[optB88-vdW] Ti (space group P6/mmm), at 2 GPa: volume = 17 Å3/atom; vs expt.: Ti (P63/mmc) at ambient pressure: volume 17.66 Å³/atom (diffraction)
[AM05] CuAu-ordered Ga2SbAs (space group P-4m2) (remark: without LO-TO splitting): highest Γ-point phonon frequency = 233 cm-1